rhombohedral BiLaBa2O6 (R-3) | r2SCANh | volume 16.9 Å³/atom
rhombohedral Ag3TeO3 (R-3) | r2SCAN | density 4.77 g/cm³ | energy above competing phases 93 meV/atom | cohesive energy 3.25 eV/atom
hexagonal Cr3Ti3SbAs2 (P-62m) | r2SCAN | volume 16.3 Å³/atom
monoclinic VFeCoO5 (C2/c) | r2SCAN+U | volume 12.1 Å³/atom
orthorhombic CoVB8 (Fdd2) | r2SCAN | volume 7.5 Å³/atom
chalcopyrite copper thiogallate | r2SCANh | volume 18.6 Å³/atom; vs experimental value: volume = 18.72 Å³/atom (diffraction)
monoclinic MnFeO4H2 (P21) | r2SCAN | density 4.42 g/cm³ | energy above competing phases 16 meV/atom | cohesive energy 4.55 eV/atom
SrCo3Ga2 (P6/mmm) | r2SCAN | calculated band gap 0.00 eV
Th6MgZnC2 (Fm-3m) | r2SCAN | bulk modulus 82 GPa
BiVO4 (R3) | PBE | volume 41.0 Å³/atom; vs experimental value: BiVO4 (Pbcn): volume = 13.44 Å³/atom (diffraction)
orthorhombic Os7Zr6Si5 (Pmm2) | PBE | net moment 0.00 μB/atom
monoclinic bismuth(III) chloride (BiCl3) (P21/m) | r2SCAN+D4 | energy of formation -1.17 eV/atom; vs experimental value: BiCl3 (phase not stated): formation enthalpy = -379 kJ/mol (298 K)
trigonal magnesium tetrahydroaluminate (MgAl2H8) (P-3m1) | r2SCAN | volume 12.5 Å³/atom
W2Ru5SnB2 (P4/mbm) | PBE | net moment 0.00 μB/atom
monoclinic MoRh2O6 (P2) | r2SCAN | density 6.97 g/cm³ | energy above competing phases 38 meV/atom | cohesive energy 5.12 eV/atom
rhombohedral Cr2BiAgO6 (R3), transition: Curie | r2SCAN linear response | Curie-Weiss temperature by linear response 435 K | magnon bandwidth by linear response 135 meV
cubic NiFe2Ti (F-43m) | r2SCAN | net moment 1.34 μB/atom
orthorhombic Cr2MnO8 (Pnnm) | r2SCAN+U | net moment 0.00 μB/atom
monoclinic Rb6Te2O9 (C2/c) | DD-r2SCANH with spin-orbit coupling | calculated band gap 5.02 eV
tetragonal TaKN2 (I-42d) | r2SCAN | volume 18.4 Å³/atom
monoclinic calcium gadolinium aluminum oxide (CaGdAlO4) (C2/m) | PBE | energy of formation -3.16 eV/atom
monoclinic NiCuNaF6 (Pc), transition: Curie | PBE+U linear response, Monte Carlo | Curie temperature by linear response 492 K
RhCu2 (P-3m1) | r2SCAN | energy of formation 0.04 eV/atom
monoclinic lithium manganese arsenate (LiMnAsO4) (Pc) | r2SCAN+U | net moment 0.00 μB/atom
orthorhombic ZnLuTlTe3 (Cmcm) | r2SCAN+rVV10 | density 7.49 g/cm³ | energy above competing phases 17 meV/atom | cohesive energy 3.62 eV/atom
trigonal Ni4Ti3Ca3Si4 (P-3m1) | PBE | volume 19.9 Å³/atom
cubic nickel monoboride (NiB) (Fm-3m) | PBE | volume 8.9 Å³/atom; vs experimental value: NiB (Cmcm): volume = 8.02 Å³/atom (diffraction)
1T-Lu2CCl2 (P-3m1), start: HSE06 | GW (G0W0 from HSE06) | calculated band gap 2.05 eV
monoclinic FeNa2O3 (C2/m) | r2SCAN+U | energy of formation -1.63 eV/atom
tetragonal BiLiSe2 (I41/amd) | HSE06 | calculated band gap 0.85 eV
trigonal Ga4K2O7 (P-31m) | r2SCAN | net moment 0.00 μB/atom
monoclinic V2FeSe4 (Pm) | r2SCAN | energy of formation -0.77 eV/atom